Crystal & Symmetry & System & Method & Remark & Result & expt. \\
\hline
monoclinic CaLaPd$_4$Ge$_4$ (calcium lanthanum palladium germanide) & No. 12 & - & PET-OMat-S (machine-learned potential) & - & bulk modulus 90 GPa & - \\
orthorhombic PbSnSTe & No. 25 & biaxially strained by +1.5% in the (001) plane & MACE-MPA-0 (machine-learned potential) & - & energy relative to the unstrained cell 2.930 meV/atom; mean in-plane stress, positive in tension 0.977 GPa & - \\
Heusler MnFe$_2$Si & - & ε_[111] = +1.2%, uniaxial & GGA-PBEsol & - & net magnetic moment 0.75 μB/atom & unstrained MnFe2Si (Fm-3m): saturation moment per atom = 0.65 μB (magnetization) \\
tetragonal CsInClBr & No. 99 & - & r²SCAN & - & mean electron effective mass 0.35 m_e & - \\
Li5Cl4Br & I4/mmm & - & r²SCAN+rVV10 & without LO-TO splitting & highest zone-center phonon frequency 376 cm-1 & LiBr0.2Cl0.8 (alloy, Fm-3m): highest zone-centre phonon = 189 cm⁻¹ (film, 295 K, far-infrared transmission minimum) \\
monoclinic ordered Hg$_{0.25}$Zn$_{0.75}$S & No. 6 & biaxially strained by +2% in the (010) plane & LDA & - & calculated smallest direct gap 0.733 eV & - \\
triclinic Na$_2$ZnSnO$_4$ (sodium zinc tin oxide) & No. 2 & - & GGA-PBEsol & - & mean electron effective mass 0.29 m_e & - \\
monoclinic MgHg$_3$ZnTe$_5$ (magnesium mercury zinc telluride) & No. 8 & - & SevenNet-l3i5 (machine-learned potential) & without LO-TO splitting & highest zone-center phonon frequency 231 cm-1 & - \\